Simulation summary

[MS2] AlBP2 (R3m, #160): V/N = 15.9 A^3/atom
[PBE] ZnCdSc4Se8 (C2): electron effective mass m* = 1.32 m_0
[PBE] VCrO4 (I4_1md, #109): maximum site-projected spin moment = 2.453 Bohr magnetons [lab value: VCrO4 (VCrO4 type, Cmcm): ordered moment 2.1 μB (for Cr, neutron diffraction)]
[PBEsol] SnFe2PbO6 (Fm-3m, #225): net magnetization = 0.66 Bohr magnetons per atom
[LDA] Janus SnSSe: V/N = 23.1 A^3/atom
[Stillinger-Weber (force field)] ordered Cd0.5Hg0.5S (P3m1, #156): V/N = 25.0 A^3/atom
[PET-OMat-S (machine-learned potential)] SrAuH3 (Pm-3m, #221): V/N = 12.5 A^3/atom
[TPSS] Ti3GeO8 (Cm, #8), -3% biaxial strain in the (100) plane: calculated band gap = 2.77 eV
[WC] Cd2SSe (P3m1), +3% uniaxial strain along [0001], other dimensions held: calculated band gap = 0.40 eV
[PBE] SnCr3O8 (Pmmm, #47): enthalpy of formation = -1.76 eV/atom
[LDA] ordered Zn0.25Cd0.25Hg0.5S0.5Te0.5 (P3m1, #156), +2% biaxial strain in the (0001) plane, other dimensions held: mean NN distance = 2.533 angstrom, shortest center-to-vertex distance in the S coordination polyhedron = 2.313 angstrom, distance from S to its farthest first-shell neighbor = 2.622 angstrom
[PBEsol] GaCuSe2 (P6_3/mmc, #194): ρ_calc = 5.391 g/cc, mean NN distance = 2.325 angstrom, unit-cell edge length a = 3.787 angstrom, unit-cell edge length c = 14.45 angstrom, avg. NN distance at the Se site (4 neighbors) = 2.496 angstrom [lab value: GaCuSe2 (chalcopyrite, I-42d): density 5.56 g/cm³]
[SCAN] ordered Cd0.2Zn0.8S (R3m, #160), +0.75% uniaxial strain along [0001]: calculated band gap = 2.08 eV [lab value: Cd0.2Zn0.8S (alloy, F-43m): band gap 3.25 eV (film, 190 nm, optical absorption)]
[PBEsol] Al2InN3 (P3m1, #156), -3% biaxial strain in the (0001) plane: V/N = 11.5 A^3/atom
[r2SCAN] Zn2HgSeTe2 (P3m1, #156), +1.5% biaxial strain in the (10-10) plane: strain energy Es = 3.422 meV/atom, ⟨σ∥⟩ (tension positive) = 1.256 GPa
[r2SCAN] yuanjiangite (SnAu): electronic density of states near the Fermi level (within about 0.2 eV) = 0.314 states/eV per atom, average Fermi velocity = 12.02 10⁵ m/s